Ta2Co2Al (space group No. 127), (001) in-plane biaxial strain of +3% by PBEsol -> volume 14 Å³ per atom
VTe2 (space group Pa-3) by rVV10 -> shear modulus (Hill average) 39.56 GPa, Young's modulus (Hill average) 97.21 GPa, largest spin moment on one atom 2.574 μB, energy relative to the octahedral (1T) structure 36.46 meV/atom, Poisson's ratio (Hill average) 0.229, longitudinal speed of sound in a polycrystal 4.185 km/s
Ag3InAl2Se6 (space group No. 82) by MACE-MPA-0 (machine-learned potential) -> formation energy -0.6 eV per atom
beta-O (space group No. 166), external pressure of 1 GPa by HSE06+D3 (remark: doubtful: the pseudopotential, basis or grid may have caused an error) -> lattice constant a 3.256 Å, lattice constant c 10.78 Å, density 1.610 g/cm³, change in volume -13.68 % [lab value: O (β, rhombohedral, R-3m) at ambient pressure: a = 3.307, c = 11.256 Å (28 K, hexagonal axes); O2 (β, R-3m) at ambient pressure: density 1.495 g/cm³ (crystallographic)]
Fe2PdPtTe8 (space group No. 12), (001) in-plane biaxial strain of +1% by v2-sregTM -> net magnetic moment 0.2 μB per atom
wurtzite InSb, [11-20], [0001] shear strain component = +2.25% by r2SCAN -> mean distance to the nearest neighbour 2.832 Å, shortest distance from Sb to its first shell of neighbours 2.832 Å, longest distance from Sb to its first shell of neighbours 2.847 Å
C4H12Br4FeAs (space group No. 216), external pressure of 1 GPa by HSE06+D3 (remark: doubtful) -> mean electron effective mass 2.61 electron masses
In2B2PAs3 (space group Cm), +0.75% biaxial strain in the (010) plane by GAM -> energy relative to the unstrained cell 1.091 meV/atom, mean in-plane stress, positive in tension 1.228 GPa
Mg2SnO4 (space group No. 36) by evGW0@PBEsol -> theoretical band gap 4.8 eV
LuNi2 Laves phase by r2SCAN -> volume 14 Å³ per atom [lab value: volume 14.69 Å³/atom (diffraction)]
Ag2CuAl5 (space group No. 65), (010) in-plane biaxial strain of -0.75% by LDA -> density of states within about 0.2 eV of the Fermi level 0.328 states/eV per atom
Zn2GeVAs4 (space group No. 121) by PBEsol (remark: not the ground state) -> net magnetic moment 0.1 μB per atom
In2Al4As5Sb (space group No. 156) by r2SCAN -> volume 26 Å³ per atom
Ca2PdAu3In2 (space group No. 156), +2% equibiaxial strain in (0001), other strain components zero by vdW-DF -> density of states within about 0.2 eV of the Fermi level 0.471 states/eV per atom
AgNiS2 (space group No. 194), +2.25% equibiaxial strain in (0001), other strain components zero by r2SCAN -> density of states within about 0.2 eV of the Fermi level 0.710 states/eV per atom, energy relative to the unstrained cell 8.672 meV/atom, mean in-plane stress, positive in tension 3.529 GPa
LiSe8 (space group No. 8) by HSE06 (remark: doubtful: it includes the strain energy of another functional's geometry) -> formation energy 0.0 eV per atom
ZrS2 (space group No. 186) by SCAN+rVV10 -> hole mass (harmonic mean over directions) 0.841 m_e
La2Au6Al (space group No. 164) by HISS (remark: doubtful) -> density of states within about 0.2 eV of the Fermi level 0.331 states/eV per atom
ZrTe2 (space group No. 166) by SCAN+rVV10 -> density of states within about 0.2 eV of the Fermi level 0.235 states/eV per atom, mean Fermi velocity 4.497 10⁵ m/s
C10H24P2O4 (space group C2/m) by HSE06+D3(BJ) (remark: doubtful: it includes the strain energy of another functional's geometry) -> formation energy -0.3 eV per atom
ordered CuI0.75Cl0.25 (space group No. 215), -1.5% equibiaxial strain in (001), other strain components zero by B3PW91 (remark: doubtful: differences from other cells or methods may come from unequal k-meshes, smearings or other settings) -> theoretical smallest direct gap 2.581 eV
Sr2MgHg3 (space group Cm), on the lattice of Sr2MgIn3 by PBEsol -> density of states within about 0.2 eV of the Fermi level 0.739 states/eV per atom
CdBe2S2Se (space group No. 160) by PET-OMAD-S (machine-learned potential) -> shear modulus (Hill average) 31.37 GPa, Young's modulus (Hill average) 81.76 GPa, elastic constant C11 100.1 GPa, elastic constant C12 43.78 GPa, elastic constant C13 44.33 GPa, elastic constant C33 176.6 GPa
NiAuCuIn (space group No. 93) by HSE06 -> theoretical band gap 0.0 eV